DFT results

With PBEsol, we obtain for TaV4Ga3 (Immm) a formation energy per atom of -0.19 eV atom⁻¹.

With WC, we obtain for ordered Ga0.25Al0.75As0.5Sb0.5 (Cm, monoclinic) (remark: doubtful: it includes the strain energy of another functional's geometry) a formation energy per atom of -0.25 eV atom⁻¹.

Calculations on scandium tantalate (P21, monoclinic) with MACE-MPA-0 (machine-learned potential) yield a formation energy per atom of -3.32 eV atom⁻¹.

With SCAN, we obtain for NaBeP (P-6m2, hexagonal) (remark: doubtful: it includes the strain energy of another functional's geometry) a formation energy per atom of -0.58 eV atom⁻¹.

Calculations on Mo10CuRhAl4 (I-42m, tetragonal) with PBEsol yield a formation energy per atom of -0.13 eV atom⁻¹.

With LAK, we obtain for La4Po3Te (Pm-3m, cubic) (remark: doubtful: it includes the strain energy of another functional's geometry) a formation energy per atom of -1.39 eV atom⁻¹.

Calculations on TiCo (Pnma, orthorhombic) with LDA (remark: doubtful: it includes the strain energy of another functional's geometry) yield a formation energy per atom of -0.40 eV atom⁻¹. Measurements on TiCo (Pm-3m) find a formation enthalpy of -82.6 kJ/mol (298 K, direct synthesis calorimetry).

With PET-OMat-S (machine-learned potential), we obtain for Ta2Mo2C3 (C2/m, monoclinic) a formation energy per atom of -0.41 eV atom⁻¹.

With r2SCAN, we obtain for Cu6InSn (P-6m2, hexagonal) a formation energy per atom of 0.01 eV atom⁻¹.

With PBEsol, we obtain for Sc2Se3 (P21/m) a formation energy per atom of -1.69 eV atom⁻¹.

With HSE06, we obtain for Ti2Nb2GaC3 (P63/mmc, hexagonal) a formation energy per atom of -0.84 eV atom⁻¹.

Calculations on TaNb2VC2 (P3m1) with mBEEF (remark: doubtful: it includes the strain energy of another functional's geometry) yield a formation energy per atom of -0.51 eV atom⁻¹.

With PET-OMat-S (machine-learned potential), we obtain for SrPdIn4 (Cmcm, orthorhombic) a formation energy per atom of -0.47 eV atom⁻¹.

Calculations on Mg2CdHgTe2Se2 (P1) with PBEsol yield a formation energy per atom of -0.66 eV atom⁻¹.

Calculations on ordered Sr0.5Ca0.5Te2 (P4/nbm, tetragonal) with PBEsol yield a formation energy per atom of -1.10 eV atom⁻¹.

With HSE06+D3(BJ), we obtain for Nb2WVS8 (Pmm2) (remark: doubtful: it includes the strain energy of another functional's geometry) a formation energy per atom of -1.16 eV atom⁻¹.